| Formula | Space group | Case | Method | Result | lab value |
|---|---|---|---|---|---|
| Co8Ge(1 0 0) surface | I4/mmm | - | r2SCAN | vacuum work function 4.7 eV | - |
| Ag24RuSb7O32 | C2 | - | HSE06 | calculated electronic band gap 1.1 eV | - |
| Hf15Pb6C10 | C2/m | - | r2SCAN | volume per atom 17 Å³/atom | - |
| Al8Ta3Ti | P4/mmm | - | r2SCAN | formation enthalpy -0.3 eV per atom | - |
| TcP | Pnma | - | r2SCAN | bulk modulus B 235 GPa | - |
| ScSb | P6_3/mmc | - | r²SCAN+rVV10 | formation enthalpy -1.1 eV per atom | ScSb (Fm-3m): formation enthalpy = -224 kJ/mol (298 K, direct synthesis calorimetry) |
| SnCuCsO3 | Cmcm | - | r²SCAN+rVV10 | magnetic moment per atom 0.0 Bohr magnetons per atom | - |
| Ga2CdSiAs4 | I-42m | - | HSE06 | calculated electronic band gap 1.2 eV | - |
| TcMo3W24GeAs | P4mm | - | r2SCAN | volume per atom 16 Å³/atom | - |
| Sc4Cu7Be | P-3m1 | (11-22) surface | r2SCAN | γ_surf 1.6 J/m² | - |
| Cu2TlTe2 | I4/mmm | - | PBEsol | volume per atom 24 Å³/atom | - |
| Ni2GaSi3 | P-4m2 | (112) surface, no spin | r2SCAN | γ_surf 1.5 J/m² | - |
| SnCaS2 | P2_1/m | - | HSE06+D3 | calculated electronic band gap 0.7 eV | - |
| Mo3SiB2(0 0 1) surface | I-4m2 | - | r2SCAN | vacuum work function 4.2 eV | - |
| NiTi(PO4)2 | P21/c | - | r²SCAN+U | volume per atom 11 Å³/atom | - |
| Tl2CoTeO7 | Imma | - | r²SCAN+U | crystallographic density Dx 8.60 g/cc; E_compound − E_competing phases 27 meV atom⁻¹; density of states at the Fermi energy 0.02 per eV per atom | - |
| Cd5OS4 | I-4m2 | - | G0W0 with spin-orbit coupling | calculated electronic band gap 1.9 eV | - |
| Nb8Au3N4 | R3m | - | r2SCAN | crystallographic density Dx 10.56 g/cc; E_compound − E_competing phases 118 meV atom⁻¹; cohesive energy 6.12 eV per atom; density of states at the Fermi energy 0.42 per eV per atom | - |
| Ta6MoN7 | P-62m | - | r2SCAN | crystallographic density Dx 13.45 g/cc; E_compound − E_competing phases 10 meV atom⁻¹; cohesive energy 7.44 eV per atom; density of states at the Fermi energy 0.21 per eV per atom | - |
| Li8Ba3Sr3Si4N12 | P2 | - | r²SCAN+rVV10 | crystallographic density Dx 4.43 g/cc; E_compound − E_competing phases 9 meV atom⁻¹; cohesive energy 4.48 eV per atom | - |
| V2MgN3 | Cm | - | r2SCAN | magnetic moment per atom 0.0 Bohr magnetons per atom | - |
| V7Te | F4_132 | - | r2SCAN | G 91 GPa; elastic modulus 234 GPa | - |
| ZnCuAgSiS4(1 0 0) surface | Pna2_1 | - | the study of adsorption in HSE06+D4 (starting from r²SCAN's structures) | HSE06-D4 adsorption energy of CO -0.56 eV | - |
| Au2Mn2OS3 | P-6m2 | - | r2SCAN | formation enthalpy -0.7 eV per atom | - |
| Pt7Hf6Ge3As4 | R3 | - | PBEsol | G 49 GPa; elastic modulus 132 GPa | - |
| Sr2Pa2O7 | Fd-3m | - | r²SCAN+rVV10 | formation enthalpy -3.7 eV per atom | - |
| Mg9Ge2S8 | R3m | neutral v_S defect, sulfur-rich environment | r2SCAN | energy of formation 4.5 eV | - |
| Lu4CaCs2Te8 | Pmma | - | HSE06 | calculated electronic band gap 1.7 eV | - |
| InAlI4 | P21/m | - | the study of doping limits (r²SCAN+rVV10, against HSE06's band edges) | p-type doping limit relative to the valence band maximum 0.62 eV | - |
| CdLaON | R-3m | - | r2SCAN | crystallographic density Dx 7.17 g/cc; E_compound − E_competing phases 157 meV atom⁻¹; cohesive energy 4.80 eV per atom | - |
| PtSbAs | Pbca | - | r²SCAN+rVV10 | volume per atom 21 Å³/atom | - |
| ZnSnN2 | P-4m2 | start: HSE06 | G0W0@HSE06 | lowest direct QP gap from one-shot GW starting from HSE06 1.46 eV; difference between the lowest direct and fundamental band gaps (E_dir − Eg) from G₀W₀ on top of HSE06 0.00 eV | - |